{"formula": "trigonal ScY3Ga2N6", "sg": "P3m1", "xc": "HSE06 hybrid DFT", "calculated minimum direct band gap [eV]": 2.265}
{"formula": "tetragonal magnesium oxide", "sg": "P4_2/mnm", "xc": "HSE06 hybrid DFT", "calculated minimum direct band gap [eV]": 5.031, "expt.": "MgO (Fm-3m): band gap 7.7 eV (direct, optical)"}
{"formula": "monoclinic Sn2PbGeSe2Te2", "sg": "Pm", "case": "+0.8% biaxial strain in the (001) plane", "xc": "SCAN", "calculated minimum direct band gap [eV]": 0.511}
{"formula": "monoclinic Hf2PtSe3Te3", "sg": "Cm", "xc": "TM", "calculated minimum direct band gap [eV]": 0.388}
{"formula": "tetragonal Ba2ZrGeO6", "sg": "P4/mmm", "xc": "MS2", "calculated minimum direct band gap [eV]": 2.400}
{"formula": "3C-aluminum nitride", "case": "+3% uniaxial strain along [001]", "xc": "GW (G₀W₀@HSE06)", "calculated minimum direct band gap [eV]": 6.311, "expt.": "AlN (F-43m): smallest direct gap 5.93 eV (film, spectroscopic ellipsometry)"}
{"formula": "chalcostibite copper antimony disulfide", "xc": "r2SCAN+D3(BJ)", "calculated minimum direct band gap [eV]": 0.987, "expt.": "smallest direct gap 1.6 eV (300 K, optical absorption)"}
{"formula": "monoclinic HSbS2", "sg": "C2/m", "case": "+2.4% biaxial strain in the (010) plane", "xc": "mBJ", "calculated minimum direct band gap [eV]": 2.030}
{"formula": "monoclinic CsRbAu2Br2F4", "sg": "Cm", "xc": "HSE06 hybrid DFT", "calculated minimum direct band gap [eV]": 2.344}
{"formula": "tetragonal Na2HgTe2", "sg": "I4/mmm", "xc": "HSE06 hybrid DFT", "calculated minimum direct band gap [eV]": 2.057}
{"formula": "Cs2HOCl", "sg": "P21/m", "xc": "DFT-LDA", "calculated minimum direct band gap [eV]": 3.487}
{"formula": "AlBAs2", "sg": "P-4m2", "case": "+1.5% biaxial strain in the (001) plane, other dimensions held", "xc": "optB88-vdW", "calculated minimum direct band gap [eV]": 0.801}
{"formula": "rhombohedral LaAlSb2S6", "sg": "R3m", "xc": "DD-r2SCANH", "calculated minimum direct band gap [eV]": 1.613}
{"formula": "ScGa2AlN4", "sg": "Amm2", "xc": "DFT-LDA", "calculated minimum direct band gap [eV]": 2.726}
{"formula": "orthorhombic strontium peroxide", "sg": "Cmcm", "xc": "HSEsol", "calculated minimum direct band gap [eV]": 4.725}
{"formula": "tetragonal ordered PbSe0.25Te0.75", "sg": "P4/mmm", "case": "+1.5% biaxial strain in the (110) plane", "xc": "HSE06 hybrid DFT", "calculated minimum direct band gap [eV]": 0.810, "strain energy per atom [meV per atom]": 5.358, "direction-averaged in-plane stress σip (positive for tension) [GPa]": 1.643}
{"formula": "trigonal Ca2PbSe3", "sg": "P-3m1", "xc": "DFT (PBEsol)", "calculated minimum direct band gap [eV]": 1.579}
{"formula": "trigonal Li2AlO2F", "sg": "P-3m1", "xc": "DSH", "calculated minimum direct band gap [eV]": 11.00}
{"formula": "tetragonal Na2CdPbO4", "sg": "I-42m", "xc": "HSE06 hybrid DFT", "calculated minimum direct band gap [eV]": 2.249}
{"formula": "InScAl2Sb4", "sg": "I-4", "case": "on the lattice of InGaAl2Sb4", "xc": "HSE06 hybrid DFT", "calculated minimum direct band gap [eV]": 1.780}
{"formula": "orthorhombic Ga3PAsN", "sg": "Imm2", "xc": "HSE06 hybrid DFT", "calculated minimum direct band gap [eV]": 0.643}
{"formula": "rhombohedral PdPbF6", "sg": "R-3", "case": "-2% biaxial strain in the (0001) plane", "xc": "GW (G₀W₀@HSE06)", "calculated minimum direct band gap [eV]": 5.580}
{"formula": "Cu2CaGeS2Te2", "sg": "Fmm2", "xc": "GW (G₀W₀@HSE06)", "calculated minimum direct band gap [eV]": 1.961}
{"formula": "Mg2Ga2S5", "sg": "P-3m1", "xc": "DD-r2SCANH", "calculated minimum direct band gap [eV]": 3.132}
{"formula": "Te2Se", "sg": "R3m", "case": "-1.2% biaxial strain in the (0001) plane", "xc": "r2SCAN+rVV10", "calculated minimum direct band gap [eV]": 0.871}
{"formula": "cubic Rb2PbZnF6", "sg": "Fm-3m", "case": "at 7.5 GPa", "xc": "r2SCAN+rVV10", "calculated minimum direct band gap [eV]": 5.141}
{"formula": "monoclinic KInSTe", "sg": "Cc", "case": "on the lattice of AgInSTe", "xc": "WC", "calculated minimum direct band gap [eV]": 1.284}
{"formula": "tetragonal Cd2ZnSeTe2", "sg": "I-4m2", "case": "+3.6% shear strain between [001] and [100]", "xc": "B1WC", "remark": "doubtful: the k-mesh, or the interpolation on it, may be too coarse", "calculated minimum direct band gap [eV]": 1.324}
{"formula": "rhombohedral LiTlO", "sg": "R-3m", "xc": "DFT-LDA", "calculated minimum direct band gap [eV]": 1.750}
{"formula": "triclinic CaCl4", "sg": "P-1", "xc": "r2SCAN meta-GGA", "calculated minimum direct band gap [eV]": 2.896}
{"formula": "cubic TaCoSi", "sg": "F-43m", "xc": "HSE06 hybrid DFT", "calculated minimum direct band gap [eV]": 2.283, "modulus of rigidity (Hill average) [GPa]": 130.7, "Hill-averaged Young's modulus [GPa]": 329.0, "elastic tensor component C11 [GPa]": 397.9, "elastic tensor component C12 [GPa]": 141.4, "elastic tensor component C44 [GPa]": 132.4}
{"formula": "trigonal Pb2CdI6", "sg": "P-31m", "case": "at 1.5 GPa", "xc": "HSE06+D3", "calculated minimum direct band gap [eV]": 3.210}